Calculated properties

crystal, space group, method, volume [Å3/atom], measured
ScTi4S4, Cm, r2SCAN, 17, -
K3O(NO2), I4cm, r2SCAN, 19, volume = 19.74 Å³/atom (diffraction)
CeFeB2, Pnma, r2SCAN, 12, -
Cs2CuFeBr6, "I4/mmm, tetragonal", r²SCAN+rVV10, 29, -
Y2ZnMn2N4, "P3m1, trigonal", r²SCAN+rVV10, 13, -
BaCuNiO3, "P-1, triclinic", r2SCAN, 15, -
KCu2O3, "I4_1/amd, tetragonal", r2SCAN, 14, -
Rb2HgCl4, Ama2, r²SCAN+rVV10, 32, -
Na2Mn2As2O7(AsO4), P1, r²SCAN+U, 14, -
Mg7Ni3O9, "P2/m, monoclinic", r2SCAN, 9, -
CuSeO3 (copper(II) selenite), "P4/nmm, tetragonal", r²SCAN+rVV10, 14, CuSeO3 (P-1): volume = 13.20 Å³/atom (diffraction)
ScIrAl, "Pnma, orthorhombic", r2SCAN, 17, -
CaNi2Pb, "P4mm, tetragonal", r2SCAN, 20, -
CuMnO3, Imm2, r2SCAN, 9, -
SeOBr2, P212121, r²SCAN+D4, 27, -
3C-silicon carbide, "F-43m, cubic", r2SCAN, 10, volume = 10.35 Å³/atom (diffraction)
Zr2FeNi3, "R-3m, rhombohedral", r2SCAN, 14, -
Rb2NaTlTe4, "P-6m2, hexagonal", r²SCAN+rVV10, 42, -
BaMgSe2, R-3m, r2SCAN, 28, -
SbAsTe3, "P1, triclinic", r²SCAN+rVV10, 32, -
RhO(OH) (rhodium oxyhydroxide), "Pmn2_1, orthorhombic", PBE, 8, -
MoTcF7, "C2, monoclinic", r²SCAN+U, 14, -
Na5LiSi2O7, "P1, triclinic", r2SCAN, 13, -
OsF5, C2221, r²SCAN+rVV10, 13, OsF5 (P21/c): volume = 14.18 Å³/atom (diffraction)